Simulation summary

When unstrained O2 Ti1 (P42/mnm) is measured, the volume is 10.41 Å³/atom (diffraction).
Task: estimate the DFT (r2SCAN) result for O2 Ti1 (space group P3221) (under uniaxial strain of +0.8% in the [1-100] direction).
Answer: volume 20 Å³ per atom

Task: estimate the MACE-MPA-0 (machine-learned potential) result for Al1 Co1 Ni1 (space group P3m1) (ε_biax = -1.5% in the (10-10) plane).
Answer: volume 12 Å³ per atom

In experiments on Hf1 O4 Si1 (I41/amd), the volume is 10.73 Å³/atom (diffraction).
Task: estimate the DFT (PBEsol) result for Hf1 O4 Si1 (space group P-6m2).
Answer: volume 23 Å³ per atom

Q: What does MACE-MPA-0+D3(BJ) (machine-learned potential) give for Ge1 Hf1 O8 Zr2 (space group C222)?
A: The volume is 14 Å³ per atom.

Task: estimate the DFT (PBEsol) result for K1 O6 Sn2 Y1 (space group Amm2).
Answer: volume 13 Å³ per atom

Task: estimate the DFT (PBE) result for B2 MnAu (ε_biax = -1.5% in the (111) plane).
Answer: volume 16 Å³ per atom

In experiments on TlI (Cmcm), the volume is 38.86 Å³/atom (diffraction).
Q: What does rev-vdW-DF2 give for TlI (space group Cmcm)?
A: The volume is 39 Å³ per atom.

Q: What does DFT (r2SCAN) give for Ge1 Hf3 O8 (space group Cmmm) (at a pressure of 12 GPa)?
A: The volume is 10 Å³ per atom.

In experiments on As1 Cu3 S4 (Pmn21), the volume is 18.27 Å³/atom (diffraction).
Q: What does DFT (r2SCAN) give for As1 Cu3 S4 (space group P-43m)?
A: The volume is 23 Å³ per atom.

Task: estimate the DFT (r2SCAN) result for Co4 Hf1 Si4 Zr1 (space group Cmmm).
Answer: volume 13 Å³ per atom

Task: estimate the DFT (PBEsol) result for Cd2 Mg5 O7 (space group C2/m) (ε_biax = -1% in the (001) plane).
Answer: volume 10 Å³ per atom

Task: estimate the RPBE result for Ca1 Cl6 Pd1 (space group R-3).
Answer: volume 26 Å³ per atom

As measured, Ge1 O4 Zr1 (I41/a) has a volume of 10.41 Å³/atom (diffraction).
Task: estimate the r2SCAN+D3(BJ) result for Ge1 O4 Zr1 (space group Cmmm).
Answer: volume 11 Å³ per atom

Q: What does DFT (PBEsol) give for Ba2 Hf1 P4 Zr1 (space group P4mm) (ε_biax = +1% in the (001) plane)?
A: The volume is 28 Å³ per atom.

Task: estimate the SevenNet-0+D3(BJ) (machine-learned potential) result for Hg5 S4 Se1 (space group Imm2).
Answer: volume 27 Å³ per atom

Task: estimate the DFT (PBEsol) result for Hg4 Se1 Te3 (space group R-3m).
Answer: volume 26 Å³ per atom

Task: estimate the r2SCAN+rVV10 result for half-Heusler YNiBi (space group F-43m).
Answer: volume 22 Å³ per atom

Task: estimate the DFT (PBEsol) result for C1 N1 Nb2 (space group P4/mmm).
Answer: volume 11 Å³ per atom

Task: estimate the DFT (LDA) result for CuAu-ordered GaAlAs2 (space group P-4m2) (under uniaxial strain of -1.5% in the [100] direction).
Answer: volume 22 Å³ per atom

Q: What does SevenNet-0 (machine-learned potential) give for O6 Pb1 Sr2 Ti1 (space group P4/mmm)?
A: The volume is 14 Å³ per atom.

Q: What does DFT (LDA) give for C2 Si1 Ta1 (space group Pm)?
A: The volume is 12 Å³ per atom.

Task: estimate the DFT (PBEsol) result for Ru5Pt (space group Pmmn) (+1.5% biaxial strain in the (001) plane).
Answer: volume 14 Å³ per atom

In experiments on unstrained LiH (Fm-3m), the volume is 8.45 Å³/atom (diffraction).
Task: estimate the MACE-MPA-0 (machine-learned potential) result for LiH (space group Fm-3m) (+1.5% uniaxial strain along [110]).
Answer: volume 8 Å³ per atom

Q: What does EAM (force field) give for Ag1 Cu2 Pd1 (space group P4/mmm) (ε_biax = +1.5% in the (001) plane)?
A: The volume is 14 Å³ per atom.